DFT results

As measured, undoped Sb2Se3 (orthorhombic, Pnma) has a band gap of 1.2 eV (0 K, approximate). When a neutral Sb vacancy (6-fold site) in orthorhombic Sb2Se3 [Pnma] (40-atom cell) is calculated with PBE+D3(BJ), the theoretical largest energy gap near the Fermi level is 0.801 eV and the theoretical ε(lowest unoccupied) − ε(highest occupied) is 0.000 eV.
Experiment gives WSSe (P3m1) an optical gap of 1.84 eV (film, 1 layer, photoluminescence band centre). When As at the Se position (AsSe) (site 2 of 4) in WSSe [P3m1] (25% As) is calculated with r2SCAN+D3(BJ), the theoretical largest energy gap near the Fermi level is 0.327 eV and the theoretical ε(lowest unoccupied) − ε(highest occupied) is 0.000 eV.
When α-KHF2 [I4/mcm] is calculated with r2SCANh, the theoretical largest energy gap near the Fermi level is 9.073 eV and the theoretical ε(lowest unoccupied) − ε(highest occupied) is 9.073 eV.
When SnGe₃Si₂N₈ [Pm] is calculated with optB88-vdW, the theoretical largest energy gap near the Fermi level is 2.057 eV and the theoretical ε(lowest unoccupied) − ε(highest occupied) is 2.057 eV.
Experimentally, undoped AlAs (zincblende, F-43m) has a band gap of 2.15 eV (300 K, indirect). We ran r2SCAN meta-GGA on Ge at the As position (GeAs) in AlAs (1 in 27) and found that its theoretical largest energy gap near the Fermi level is 1.580 eV and its theoretical ε(lowest unoccupied) − ε(highest occupied) is 0.000 eV.
We ran HSE06@PBE on a neutral Al-on-Ga antisite in GaAl3P2As2 [P1] (32-atom cell) and found that its theoretical largest energy gap near the Fermi level is 2.111 eV and its theoretical ε(lowest unoccupied) − ε(highest occupied) is 2.111 eV.
When a neutral Cd-on-Se antisite in Cd3S2Se [P3m1] (24-atom cell) is calculated with DFT (PBE), the theoretical largest energy gap near the Fermi level is 1.358 eV.
We ran DFT (PBE) on Ge at the Ga position (GeGa) (site 3 of 3) in Mg₂ScGa₃O₈ [Cm] (1 in 6) and found that its theoretical largest energy gap near the Fermi level is 2.223 eV and its theoretical ε(lowest unoccupied) − ε(highest occupied) is 0.000 eV.
We ran r2SCAN meta-GGA on a neutral N vacancy (VN) (next to 1 Al and 5 Sc) in ordered Sc₀.₇₅Al₀.₂₅N [I4/mmm] (32-atom cell) and found that its theoretical largest energy gap near the Fermi level is 0.408 eV and its theoretical ε(lowest unoccupied) − ε(highest occupied) is 0.000 eV.
In the lab, Mg0.5Zn0.5O (alloy) shows a band gap of 4.5 eV (film). We ran HSE06 hybrid DFT on ordered Mg₀.₅Zn₀.₅O [Pmn2₁] (under +0.8% of biaxial strain in the (001) plane ({0001} on the underlying hexagonal axes)) and found that its theoretical largest energy gap near the Fermi level is 3.458 eV and its theoretical ε(lowest unoccupied) − ε(highest occupied) is 3.458 eV.
When WMo3S4Se4 [P3m1] is calculated with HSE06 hybrid DFT, the theoretical largest energy gap near the Fermi level is 1.058 eV and the theoretical ε(lowest unoccupied) − ε(highest occupied) is 1.058 eV.
We ran TPSS on a neutral Zr vacancy (VZr) (site 1 of 2) in ordered Hf₀.₂₅Zr₀.₇₅O₂ [I4̄2m] (24-atom cell) and found that its theoretical largest energy gap near the Fermi level is 3.904 eV and its theoretical ε(lowest unoccupied) − ε(highest occupied) is 0.000 eV.
When Ga at the Sn position (GaSn) in ZrSn₃S₈ [R3̄m] (8.33% Ga) is calculated with DFT (PBEsol), the theoretical largest energy gap near the Fermi level is 0.565 eV and the theoretical ε(lowest unoccupied) − ε(highest occupied) is 0.000 eV.
As measured, GaAlO3 (alloy, R-3c) has a band gap of 6.45 eV (film, XPS energy-loss onset). We ran HSE06@PBE on GaAlO3 [P21] and found that its theoretical largest energy gap near the Fermi level is 5.174 eV and its theoretical ε(lowest unoccupied) − ε(highest occupied) is 5.174 eV.
When rhombohedral BiAlO₃ [R3c] is calculated with PBE0@PBE, the theoretical largest energy gap near the Fermi level is 4.715 eV and the theoretical ε(lowest unoccupied) − ε(highest occupied) is 4.715 eV.
When Al at the Zn position (AlZn) (site 5 of 5) in Mg₂Zn₅O₇ [R3m] (1 in 15) is calculated with r2SCAN meta-GGA (remark: doubtful), the theoretical largest energy gap near the Fermi level is 1.099 eV.